NaOH (Pbcm, no. 57) by r2SCAN meta-GGA → energy of formation -1.4 eV per atom [measured: NaOH (crystalline II): formation enthalpy = -101.99 kcal/mol (298 K)]
Ba2Mg3Pd2 (C2/m, no. 12) by r2SCAN meta-GGA → energy of formation -0.4 eV per atom
Sc7Pt2S2 (Imm2) by r2SCAN meta-GGA → energy of formation -1.3 eV per atom
TiVIr6 (P4/mmm, no. 123) by r2SCAN meta-GGA → energy of formation -0.7 eV per atom
RbSr2IO6 (P21/c) by r2SCAN meta-GGA → energy of formation -1.9 eV per atom
LaPt4Cu (P-6m2, no. 187) by r2SCAN meta-GGA → energy of formation -0.8 eV per atom
HfPtCuAl (F-43m, no. 216) by r2SCAN meta-GGA → energy of formation -0.8 eV per atom
PdCu5Zn6 (Cmmm, no. 65) by r2SCAN meta-GGA → energy of formation -0.2 eV per atom
YPt2Zn (Pnma, no. 62) by r2SCAN meta-GGA → energy of formation -1.0 eV per atom
BaCaPd2 (Amm2) by r2SCAN meta-GGA → energy of formation -0.6 eV per atom
ScMgAuZn (F-43m) by r2SCAN meta-GGA → energy of formation -0.6 eV per atom
PtIr2Te6 (C2/m) by r2SCAN+rVV10 → energy of formation -0.3 eV per atom
Ca3PdP2 (Pnma, no. 62) by r2SCAN meta-GGA → energy of formation -1.2 eV per atom
C18H17BrO2S (P-1, no. 2) by r2SCAN+rVV10 → energy of formation -0.1 eV per atom
FrCeCdSe3 (Cmcm, no. 63) by r2SCAN+rVV10 → energy of formation -1.6 eV per atom
Sr2CaTi3O9 (Pm, no. 6) by r2SCAN meta-GGA → energy of formation -3.4 eV per atom
CsClO4 (Pnma, no. 62) by r2SCAN meta-GGA → energy of formation -0.8 eV per atom [measured: formation enthalpy = -443.1 kJ/mol (298.15 K, evaluated thermochemical table)]
MnTa2S6 (P-1, no. 2) by r2SCAN+rVV10 → energy of formation -1.1 eV per atom
U3Co2Ge7 (Cmmm, no. 65) by r2SCAN meta-GGA → energy of formation -0.4 eV per atom
Y4Ta2Sn3C3 (C2/c, no. 15) by r2SCAN meta-GGA → energy of formation -0.7 eV per atom
HgUI4 (C2/c) by r2SCAN+rVV10 → energy of formation -0.8 eV per atom
V5Ru6Ir (Immm, no. 71) by r2SCAN meta-GGA → energy of formation -0.3 eV per atom
TiVMoZn (P4mm, no. 99) by r2SCAN meta-GGA → energy of formation -0.1 eV per atom
CaMn4P12 (Im-3, no. 204) by r2SCAN meta-GGA → energy of formation -0.4 eV per atom